Computed values

At the PET-OMAD-S (machine-learned potential) level, Cu₃In₃SiSe₈ (P4̄) shows a V/N of 24.1 Å3/atom.
At the BEEF-vdW level, PbZn₃S₃Te (P3m1) shows a V/N of 26.4 Å3/atom.
According to MS1, HfNb₂N (P4/nmm) has a V/N of 14.9 Å3/atom.
According to PET-OMAD-S (machine-learned potential), tungsten dinitride (Fd3̄m) (+1.2% equibiaxial strain in (001)) has a V/N of 26.0 Å3/atom. Experimentally, unstrained WN2 (R-3m) has a volume of 13.18 Å³/atom (diffraction).